[MACE-MPA-0 (machine-learned potential)] CaO6PbZr2 (space group I-42m): ΔEf = -2.96 eV atom⁻¹
[GGA-PBE] Al2InN4Sc (space group Pm), uniaxially strained by +3.6% along [010], zero transverse strain: theoretical Eg (direct) = 2.058 eV
[GGA-PBE] MoRu2Al (space group Fm-3m): cell volume per atom = 14.3 A^3/atom
[DFT-LDA] CdS2Se2Sn3 (space group R-3m), (0001) biaxial strain, ε∥ = +1%, ε⊥ = 0: average distance from each atom to its closest neighbor = 2.850 Å, minimum first-shell coordination distance d_min of Sn = 2.867 Å, longest Sn bond length in the first coordination shell = 2.944 Å
[GGA-PBEsol] CaPd5 (space group P6/mmm): DOS within ~0.2 eV of EF = 0.848 states/eV per atom
[GGA-PBE] Cd2S3Zn (space group Imm2), P = 1.5 GPa (remark: without LO-TO splitting): ω_max(Γ) = 310 cm^-1
[GGA-PBE] Ti2CN (space group P-3m1): crystal density = 5.076 g/cm³, average distance from each atom to its closest neighbor = 2.147 Å, a-axis lattice constant = 2.991 Å, cell parameter along the c axis = 5.143 Å, ⟨dNN⟩ (Ti site, 6-fold coordination) = 2.153 Å
[GGA-PBE] KLaO6Ru2 (space group P4/mmm), -1.2% axial strain in the [001] direction (remark: doubtful): magnetization M = 0.04 μ_B/atom
[GGA-PBE] Fe3Sn (space group Pm-3m): magnetization M = 1.75 μ_B/atom; vs measured: Fe3Sn (P63/mmc): saturation moment per atom 1.7 μB (single crystal, 2 K, SQUID magnetometry)
[PBE+D3(BJ)] SnPtS4 (space group P2/m), -1.5% biaxial strain in the (001) plane: strain-induced change in total energy = 3.277 meV atom⁻¹, average in-plane stress (tensile positive) = -1.701 GPa
[PBE+D3(BJ)] ZrS2 (space group I41/amd): cell volume per atom = 22.8 A^3/atom
[PBE+U] AlCu2GaO4 (space group P-3m1) (remark: doubtful): harmonic average of the effective mass of holes over crystal directions = 2.479 mₑ